Calculated properties

formula; space group; case; method; remark; result; lab value
InGa3N4; I-42m; -; HISS; -; calculated lowest direct bandgap 2.962 eV; InGa3N4 (alloy, P63mc): band gap = 2.55 eV (film, 105 nm, 295 K, optical transmission)
HfPt₂NiSi₄; No. 6; neutral platinum vacancy (10-fold site), 32-atom supercell; r2SCAN; doubtful: the cell isn't fully relaxed; density of states within about 0.4 eV of the Fermi energy 0.365 states/eV per atom; -
ZrTi₆Sn₄; No. 12; aluminum substitutional on tin (12-fold site), 1 of 12 replaced; r2SCAN; -; ΔE_sub 0.6 eV; -
RuAg₂SOF₄; No. 8; -; r2SCAN+rVV10; -; enthalpy of formation -1.2 eV per atom; -
ZrPtSe₂Te₂; No. 156; neutral tellurium vacancy (site 4 of 4), 36-atom simulation cell, with respect to the elemental phases; r2SCAN; doubtful: it includes the strain energy of another functional's geometry; formation energy E_f 1.5 eV; -
BaLaTe₂(11-20); No. 166; film 4.6 angstroms in thickness; HSE06; -; calculated VBM–CBM gap 0.0 eV; -
InFe₃Ir₄O₁₄; No. 166; -; r2SCAN; "not the ground state; doubtful"; "polycrystalline longitudinal sound velocity 6.041 km/s; isotropic aggregate V_S 3.083 km/s; Debye temperature (elastic) 467.2 K"; -
RuCo₂GeSi₂(110); No. 99; film 8.1 angstroms in thickness; HSE06; doubtful; work function φ 4.8 eV; -
Fr₄HfTe₄(110); No. 121; film 21.9 angstroms in thickness; PBEsol; -; specific surface energy 0.2 J m⁻²; -
Sc4PtCu2Ga; R-3m; (10-10) surface, 4.0 Å film; r2SCAN; -; "average distance from each atom to its closest neighbor 2.623 Å; slab thickness between the outermost nuclei 2.986 Å; minimum atomic pair distance r_min 2.541 Å"; -
BeZnCd₄Te₆; No. 8; -; PBEsol; -; enthalpy of formation -0.4 eV per atom; -
Fe₂Rh₈PtAuGa₄; No. 139; -; PET-OMat-S (machine-learned potential); -; mean atomic volume 14 Å³/atom; -